Simulation summary

* GaGeCO6 (P1): r2SCAN+rVV10 calculated direct band gap 1.84 eV
* Bi2Mg4O9 (P-3c1): HSE06 calculated direct band gap 2.85 eV
* monocalcium aluminate (Cmcm, No. 63): HSE06 calculated direct band gap 6.27 eV
* InO<sub>5</sub>RuSr (C2/m, No. 12): r2SCAN calculated direct band gap 0.99 eV
* Ba<sub>2</sub>LuO<sub>5</sub> (P2<sub>1</sub>/c, No. 14): HSE06 calculated direct band gap 2.57 eV, mass per unit volume 6.38 g/cm^3
* Ga2WN4 (Pmn21): r2SCAN calculated direct band gap 2.50 eV
* CdHf<sub>2</sub>O<sub>6</sub>Sr (Cmcm, No. 63): HSE06 calculated direct band gap 4.71 eV, calculated band-gap energy (incl. SOC) 4.71 eV
* Ca<sub>3</sub>LiO<sub>6</sub>Ru (R-3c, No. 167): HSE06 calculated direct band gap 2.85 eV
* Ni(NH<sub>2</sub>SO<sub>3</sub>)<sub>2</sub>·4H<sub>2</sub>O (P-1, No. 2): HSE06 calculated direct band gap 6.50 eV
* silver(III) oxide (Fdd2, No. 43): HSE06 calculated direct band gap 1.96 eV, calculated band-gap energy (incl. SOC) 1.71 eV
* Ba<sub>3</sub>K<sub>2</sub>O<sub>8</sub>Pd<sub>4</sub> (Pm, No. 6): HSE06 calculated direct band gap 3.33 eV
* magnesium scandium sulfide (C2/m, No. 12): r2SCAN calculated direct band gap 1.17 eV; vs experiment: MgSc2S4 (Fd-3m): band gap 3.0 eV (powder, 300 K, optical)
* O<sub>5</sub>VZn<sub>3</sub> (Pmn2<sub>1</sub>, No. 31): r2SCAN+U+rVV10 calculated direct band gap 0.42 eV
* ordered Hg<sub>0.5</sub>Zn<sub>0.5</sub>Se (R3m, No. 160): HSE06 calculated direct band gap 0.76 eV
* HfNi<sub>2</sub>O<sub>5</sub> (R-3m, No. 166): r2SCAN+U calculated direct band gap 0.55 eV
* Bi2O3 (R32): HSE06 calculated direct band gap 3.76 eV; vs experiment: Bi2O3 (β, tetragonal, P-421c): band gap 2.58 eV